DFT results

Mg2AlSbO6 (R3) by r2SCAN meta-GGA -> calculated band gap 4.15 eV
Cu2HfTe3 (copper hafnium telluride) (C2/m, No. 12) by r2SCAN meta-GGA -> calculated band gap 0.21 eV
Cs2AgF4 (Cmce) by r2SCAN meta-GGA -> calculated band gap 0.76 eV; vs experiment: Cs2AgF4 (phase not stated): optical gap = 2.2 eV (optical absorption)
NaBa4Sb3O12 (Im-3m, No. 229) by r2SCAN meta-GGA -> calculated band gap 2.56 eV
SrNi5P3 (strontium nickel phosphide) (Cmcm, No. 63) by r2SCAN meta-GGA -> calculated band gap 0.00 eV
PuTe2 (P4/nmm) by r2SCAN+rVV10 -> calculated band gap 0.00 eV
Pb5I2F8 (R3m, No. 160) by r2SCAN+rVV10 -> calculated band gap 3.18 eV
KFeMo2O8 (potassium iron molybdenum oxide) (P-3m1, No. 164) by r2SCAN+U -> calculated band gap 2.92 eV
MgTa2N4 (Cmcm) by r2SCAN meta-GGA -> calculated band gap 0.78 eV
BaMn3(PO4)3 (Imma, No. 74) by r2SCAN+U -> calculated band gap 0.34 eV
AgAlSnSe4 (silver aluminum tin selenide) (I-4, No. 82) by r2SCAN+rVV10 -> calculated band gap 1.55 eV; vs experiment: AgAlSnSe4 (tetragonal): band gap = 1.85 eV
La3Mo2O10 (P1) by r2SCAN+U -> calculated band gap 1.18 eV
Na6ZnS4 (sodium zinc sulfide) (P6_3mc, No. 186) by r2SCAN meta-GGA -> calculated band gap 2.75 eV; vs experiment: band gap = 3.47 eV (diffuse reflectance)
Ag2B2Se3S (C2) by r2SCAN meta-GGA -> calculated band gap 2.07 eV
MoRhP (Pnma) by r2SCAN meta-GGA -> calculated band gap 0.00 eV
Lu6WO12 (lutetium tungsten oxide) (R-3, No. 148) by r2SCAN meta-GGA -> calculated band gap 3.05 eV
orthorhombic sodium tantalum oxide (Pnma, No. 62) by r2SCAN meta-GGA -> calculated band gap 3.23 eV; vs experiment: band gap = 4.0 eV (perovskite, powder, diffuse reflectance)
Na2BeGeO4 (P2_1/c, No. 14) by r2SCAN meta-GGA -> calculated band gap 4.61 eV
intermetallic Rb5AgBi2 (P6_3/mmc, No. 194) by r2SCAN+rVV10 -> calculated band gap 0.30 eV
CdSbS2Br (C2/m) by r2SCAN+rVV10 -> calculated band gap 1.88 eV
MnP4 (manganese tetraphosphide) (Cc, No. 9) by r2SCAN meta-GGA -> calculated band gap 0.76 eV; vs experiment: MnP4 (monoclinic 8-layer (8L), C2/c): band gap = 0.28 eV (single crystal, thermal gap, twice the resistivity activation energy, resistivity vs temperature)
proustite silver orthothioarsenite by r2SCAN meta-GGA -> calculated band gap 1.34 eV; vs experiment: band gap = 1.85 eV (proustite, powder, diffuse reflectance spectroscopy)
InSn2Br5 (indium tin bromide) (I4/mcm, No. 140) by r2SCAN+rVV10 -> calculated band gap 2.35 eV
AlSiAsS (P3m1, No. 156) by r2SCAN+rVV10 -> calculated band gap 1.34 eV